Simulation summary

Formula, Symmetry, System, Functional, Mean atomic volume [Å³ per atom], measured
monoclinic Sc3AlN4 (scandium aluminum nitride), C2/m, "biaxial ε_∥ = -1.6%, (001) plane", DFT-PBEsol, 10.3, -
orthorhombic W3MoS8 (tungsten molybdenum sulfide), Imm2, "biaxial ε_∥ = +0.75%, (010) plane", PBE+D3(BJ), 17.6, -
monoclinic SiGe, P21/m, "biaxial ε_∥ = +1.2%, (001) plane", GFN1-xTB (tight binding), 23.5, -
rorisite (CaFCl), P4/nmm, -, DFT-PBEsol, 16.7, volume 17.23 Å³/atom (diffraction)
monoclinic CdAl2SnSb4 (cadmium aluminum tin antimonide), Cm, -, DFT-PBEsol, 31.7, -
fcc Ni, -, -, DFT (LDA), 10.0, volume 10.94 Å³/atom (diffraction)
trigonal GeSi2, P3m1, -, GFN1-xTB (tight binding), 22.8, -
trigonal CSi5, P3m1, under an applied pressure of 3 GPa, PET-OMAD-S (machine-learned potential), 16.1, -